PET-MAD-S 1.6 (machine-learned potential) predicts that Na3Ag2F5 in Immm (+1% uniaxial strain along [001]) has a V/N of 14 Å³/atom.

PBE+D3(BJ)-ATM predicts that ZrPtS4 in P2/m has a V/N of 20 Å³/atom.

PET-OMat-S (machine-learned potential) gives intermetallic PdNi5Sn2 in Pmm2 (remark: without LO-TO splitting) a top zone-centre optical mode of 246 cm⁻¹.

r²SCAN predicts that Sn2CGe in Cm has a V/N of 22 Å³/atom.

Experimentally, PbBi2Te4 (R-3m) has a formation enthalpy of -168.5 kJ/mol (298 K). PET-OMat-S (machine-learned potential) predicts that PbBi2Te4 (lead bismuth telluride) in I-4m2 has an E_form of -0.2 eV per atom.

Experimentally, unstrained BiFeO3 (R3c) has a volume of 12.40 Å³/atom (10 K, diffraction). PBEsol predicts that rhombohedral bismuth iron oxide ((0001) in-plane biaxial strain of +1.2%) has a V/N of 12 Å³/atom.

PET-OMat-S (machine-learned potential) gives intermetallic Co3Fe in P-3m1 an E_form of 0.0 eV per atom.

MACE-MPA-0 (machine-learned potential) predicts that LiCa2ReO6 (lithium calcium rhenium oxide) in Fm-3m has an E_form of -2.4 eV per atom.

LDA predicts that GeO2 in I-4m2 has a hole effective mass mh* harmonically averaged over directions of 4.243 m_0.

PBE predicts that TaNbO5 (tantalum niobium oxide) in P2/m ((001) in-plane biaxial strain of +0.75%) (remark: doubtful) has a hole effective mass mh* harmonically averaged over directions of 5.774 m_0.

Experiment gives Ru (P63/mmc) a volume of 13.57 Å³/atom (diffraction). PBE gives hexagonal close-packed elemental ruthenium a V/N of 14 Å³/atom.

GFN1-xTB (tight binding) predicts that corundum-type gallium sesquioxide ((0001) in-plane biaxial strain of +1%) has a strain energy Es of 1.924 meV atom⁻¹ and an average in-plane stress (tensile positive) of 2.871 GPa.

GFN1-xTB (tight binding) gives a sheet of WSSe (+1.6% biaxial strain in its plane) (remark: without LO-TO splitting) a top zone-centre optical mode of 414 cm⁻¹.

r²SCAN predicts that SrPbTi2O6 in P4/mmm has a ρ_calc of 6.701 g/cc, a mean nearest-neighbour (NN) spacing of 2.118 Å, an a-axis lattice constant of 3.920 Å, a lattice parameter c of 7.847 Å and an average nearest-neighbor distance at the 6-coordinate Ti site of 1.961 Å.

When CdTe (F-43m) is measured, the band gap is 1.44 eV (β, 300 K). HSE06 gives zinc-blende cadmium(II) telluride in F-43m a calculated minimum direct band gap of 1.261 eV.

Experimentally, SnO2 (P42/mnm) has a volume of 11.97 Å³/atom (diffraction). PBE predicts that anatase-type tin(IV) oxide has a V/N of 14 Å³/atom.

PET-OMAD-S (machine-learned potential) gives ordered In0.5Ga0.5P0.75Sb0.25 in Amm2 a θD^el of 280.8 K.

When BNbO4 (I41/amd) is measured, the density is 5.27 g/cm³ (zircon type, X-ray density) and a = 6.214, c = 5.476 Å (zircon type). PBEsol predicts that BNbO4 in I41/amd has a ρ_calc of 5.257 g/cc, a mean nearest-neighbour (NN) spacing of 1.565 Å, an a-axis lattice constant of 6.220 Å, a lattice parameter c of 5.477 Å and an average nearest-neighbor distance at the 8-coordinate Nb site of 2.068 Å.

PBE+D3 predicts that Zn2PCl in P3m1 has a lowest q = 0 optical phonon frequency ν_opt (minus sign if imaginary) of 49.78 cm⁻¹.

PBEsol predicts that a sheet of CrCl3 (+3% biaxial strain in its plane) has an ionisation energy of 6.5 eV.

PBEsol gives ordered Mg0.5Cd0.5CuO2 in Pm (Pm ordered phase, 62% dissimilar pairs) (remark: doubtful) a N(E) within ~0.4 eV of EF of 0.562 states/eV per atom and a spin polarization P close to the Fermi level of -29.58 %.

r²SCAN gives intermetallic CuCo7 in P4/mmm a N(E) within ~0.2 eV of EF of 0.682 states/eV per atom, a spin polarization P close to the Fermi level of -63.12 % and a highest spin moment of any atom of 1.884 μ_B.

PBEsol predicts that a 2D sheet of GeSc2Te4 has a calculated minimum direct band gap of 1.112 eV.

SevenNet-0 (machine-learned potential) gives CaGeS2 in R-3m a B0 of 64 GPa.

Experimentally, Cd2V2O7 (P-1) has a volume of 12.79 Å³/atom (296 K, diffraction). PW91 predicts that Cd2V2O7 (cadmium pyrovanadate) in C2/m has a V/N of 14 Å³/atom.

LDA predicts that ordered Mg0.375Zn0.625O in Cm has a hole effective mass mh* harmonically averaged over directions of 0.670 m_0.

r²SCAN predicts that ordered Sn0.25Ge0.75 in P-6m2 ((0001) in-plane biaxial strain of +2%) has a strain energy Es of 8.176 meV atom⁻¹ and an average in-plane stress (tensile positive) of 2.678 GPa.

PET-OMAD-S (machine-learned potential) predicts that CaHfCd2Sn4 in P4/mmm has an elastic stiffness coefficient c44 of 29.46 GPa.

Experiment gives YAl2 (Fd-3m) a bulk modulus of 80 GPa. PBEsol predicts that YAl2 in Fd-3m has a B0 of 84 GPa.

r²SCAN predicts that LiCrAs2O7 in C2 has a net magnetic moment μ of 0.3 Bohr magnetons per atom.

MACE-MPA-0 (machine-learned potential) predicts that L12 La3In in Pm-3m (-2% biaxial strain in the (110) plane) has a lowest q = 0 optical phonon frequency ν_opt (minus sign if imaginary) of 37.19 cm⁻¹.

Experimentally, unstrained ZnTe (F-43m) has a band gap of 2.39 eV (2 K). PBE0 predicts that sphalerite zinc telluride (+1.6% [001] uniaxial strain) has a calculated band gap of 2.4 eV.